Calculated properties

rev-vdW-DF2 run on ordered W₀.₂₅Mo₀.₇₅Se₂ [Pmm2] finished: lattice constant a = 3.303 Å, lattice constant b = 13.04 Å, lattice constant c = 5.721 Å
SCAN run on 3R-NbS₂ [R3m] finished: density of states within about 0.2 eV of the Fermi level = 0.841 states/eV per atom, mean Fermi velocity = 2.455 10⁵ m/s
PBEsol run on WP [I4₁md] finished: volume = 14 Å³ per atom; vs lab value: WP (Pnma): volume = 14.39 Å³/atom (diffraction)
LDA run on NbSiC₂ [R3m], (112̄0) facet, 6.4 Å film finished: electron affinity = 4.4 eV
PW91 run on YNbO4 [P2/c], (001) surface, 10.5 Å film finished: ionization energy = 7.1 eV
PBEsol+D3(BJ) run on Ga₈P₅N₃ [I4̄m2] (remark: doubtful: it includes the strain energy of another functional's geometry) finished: energy of mixing from GaN and GaP in the F-43m structure = 214.3 meV/atom
HSE06 run on La₃SiI₅ [P1̄], (010) facet, 8.7 Å film finished: calculated band gap = 1.0 eV
rev-vdW-DF2 run on HfTaNbC₃ [Imm2], (010) facet, 9.0 Å film finished: work function = 3.7 eV
LDA run on Ni [Fm3̄m], (110) facet, 7.3 Å film finished: calculated band gap = 0.0 eV; vs lab value: bulk Ni (Fm-3m): band gap = 0 eV (a metal, no gap)
PBEsol run on Mo, (110) film, about 9 Å thick finished: density of states within about 0.2 eV of the Fermi level = 0.962 states/eV per atom
PBE run on TiSi, (010) film, about 8 Å thick finished: work function = 3.6 eV
MS2 run on Ti₂TaRu₃ [Cmmm] (remark: doubtful: it includes the strain energy of another functional's geometry) finished: formation energy = -0.7 eV per atom